{"compound": "SnCSi6", "space_group": "I212121", "method": "r2SCAN-L", "remark": "doubtful: it includes the strain energy of another functional's geometry", "ΔE_mix vs. P-4m2 CSi3 and P-4m2 SnSi3 [meV atom⁻¹]": 55.46}
{"compound": "LuBiO4(010) surface", "space_group": "C2/c", "system": "10.9 Å film", "method": "r²SCAN", "calculated Eg [eV]": 1.2}
{"compound": "CoPdAu2In", "space_group": "P3m1", "system": "point defect In_{Au}^× (11-fold site), 30-atom cell", "method": "OFR2", "density of states within about 0.4 eV of the Fermi energy [states/eV per atom]": 0.534, "spin polarization around the Fermi energy [%]": 0.59, "cell spin magnetic moment [Bohr magnetons]": 0.105, "highest spin magnetic moment among all atomic sites [Bohr magnetons]": 2.027}
{"compound": "KAsF6", "space_group": "C2/m", "method": "SevenNet-0 (machine-learned potential)", "V/N [A^3/atom]": 17, "observed": "KAsF6 (R-3): volume = 14.17 Å³/atom (291 K, diffraction)"}
{"compound": "CaLaSe2", "space_group": "I41/amd", "system": "point defect Br_{Se}, 1 in 16", "method": "optPBE-vdW", "density of states within about 0.4 eV of the Fermi energy [states/eV per atom]": 0.474}
{"compound": "ScMnGe", "space_group": "P4/nmm", "system": "(001) surface, 13.4 Å film", "method": "r²SCAN", "magnetization M [μ_B/atom]": 1.3}
{"compound": "ScPd4Au3(100) surface", "space_group": "I4/mmm", "system": "8.2 Å film", "method": "SevenNet-0 (machine-learned potential)", "E_surf [J m-2]": 1.2}
{"compound": "RhCo2Ni2Al5", "space_group": "P4/mmm", "method": "PBEsol+DMFT", "highest long-lived on-site d-electron moment in the paramagnetic (PM) phase [Bohr magnetons]": 0.262, "largest instantaneous d-shell magnetic moment [Bohr magnetons]": 1.334, "mass enhancement m*/m": 1.393}
{"compound": "Y4AlCl5", "space_group": "P-1", "system": "point defect Al_{i}^×, 30-atom cell, from the pure elements", "method": "PBEsol", "defect formation energy [eV]": 1.1}
{"compound": "YPd5Al2", "space_group": "I4/mmm", "system": "(100) surface, 6.1 Å film", "method": "PBEsol", "E_surf [J m-2]": 1.7}
{"compound": "BiGaTeO6(11-20) surface", "space_group": "P312", "system": "7.8 Å film", "method": "HSEsol+SOC", "calculated Eg [eV]": 3.3, "observed": "bulk BiGaTeO6 (P312): band gap = 3.49 eV (298 K, UV-vis diffuse reflectance)"}
{"compound": "GeC3", "space_group": "P-4m2", "method": "GFN1-xTB (tight binding)", "remark": "doubtful: the cell and its end members may not have kept one structure", "enthalpy of mixing ΔH_mix with respect to pure Fd-3m carbon and Fd-3m germanium [meV atom⁻¹]": 1199}
{"compound": "Cu2HgIn2S5(010) surface", "space_group": "Cm", "system": "5.9 Å film", "method": "r²SCAN", "E_surf [J m-2]": 0.6}
{"compound": "Ni5Al3", "space_group": "Pbam", "system": "(100) surface, 4.9 Å film", "method": "r²SCAN", "density of states within about 0.2 eV of the Fermi energy [states/eV per atom]": 0.769}
{"compound": "hexagonal Laves phase MgIr2", "system": "point defect V_{Ir}^× (6-fold site), 36-atom cell", "method": "optPBE-vdW", "density of states within about 0.4 eV of the Fermi energy [states/eV per atom]": 0.784}
{"compound": "BaCa2Mg2In2", "space_group": "R-3m", "method": "MS-B86bl", "remark": "doubtful: it includes the strain energy of another functional's geometry", "E_form [eV/atom]": -0.3}
{"compound": "SiO2", "space_group": "Ibam", "method": "PBEsol", "remark": "doubtful", "hole eff. mass (directional harmonic avg.) [m_e]": 3.299}
{"compound": "IrCuAl2", "space_group": "Cmme", "method": "optB86b-vdW", "density of states within about 0.4 eV of the Fermi energy [states/eV per atom]": 0.088}
{"compound": "GaVO4(110) surface", "space_group": "Cmcm", "system": "4.6 Å film", "method": "r2SCAN+rVV10", "ionization energy [eV]": 8.7}
{"compound": "CaAl2SiO6", "space_group": "Cc", "system": "point defect Zn_{Al} (4-fold site), 1 in 8", "method": "HSE06", "calculated max. energy gap near EF [eV]": 4.156, "calculated ε(lowest unoccupied) − ε(highest occupied) [eV]": 1.873, "cell spin magnetic moment [Bohr magnetons]": 1, "highest spin magnetic moment among all atomic sites [Bohr magnetons]": 0.718}
{"compound": "HfZrW2C4(010) surface", "space_group": "C2/m", "system": "4.7 Å film", "method": "PBEsol", "work function Φ [eV]": 4.0}
{"compound": "W2RuPt", "space_group": "I4/mmm", "system": "point defect V_{Pt}^×, 32-atom cell", "method": "AM05", "density of states within about 0.4 eV of the Fermi energy [states/eV per atom]": 0.599}
{"compound": "La4AuAg2Ga(10-10) surface", "space_group": "R-3m", "system": "4.6 Å film", "method": "r²SCAN", "E_surf [J m-2]": 0.9}
{"compound": "vacancy-ordered double perovskite Cs2TeBr6", "method": "HSE12s", "calculated max. energy gap near EF [eV]": 2.643, "calculated ε(lowest unoccupied) − ε(highest occupied) [eV]": 2.643, "observed": "optical gap = 1.9 eV (powder, absorption edge)"}
{"compound": "Tl2CO3", "space_group": "C2/m", "method": "HSE06", "calculated Eg [eV]": 4.3}
{"compound": "V2MoCr", "space_group": "Fm-3m", "system": "point defect Mn_{Mo}, 1 in 8", "method": "OFR2", "remark": "doubtful: it includes the strain energy of another functional's geometry", "substitution energy E_sub [eV]": -0.4}
{"compound": "Ti2ZnGe3", "system": "(110) film, about 8 Å thick (on the ordered crystal's own axes), with Hf for the outermost Ti", "method": "HISS", "density of states within about 0.2 eV of the Fermi energy [states/eV per atom]": 0.286}
{"compound": "Mo6Ni7", "space_group": "R-3m", "system": "(10-11) surface, 4.0 Å film", "method": "r²SCAN", "density of states within about 0.2 eV of the Fermi energy [states/eV per atom]": 1.123}
{"compound": "GaAl4BN6", "space_group": "P3", "method": "r²SCAN", "a-axis lattice constant [Å]": 5.256, "cell length c [Å]": 4.863}
{"compound": "TaAu5", "space_group": "C2/m", "method": "r2SCAN+rVV10", "E_form [eV/atom]": 0.0}
{"compound": "In2Ga2PAs3", "space_group": "Fmm2", "system": "neutral Ga vacancy, 32-atom cell, from the pure elements", "method": "r²SCAN", "defect formation energy [eV]": 3.8}
{"compound": "Sr3Pd2Ge4", "space_group": "C2/m", "method": "PBEsol", "remark": "without LO-TO splitting", "highest phonon wavenumber at q = 0 (without LO–TO splitting) [cm^-1]": 249}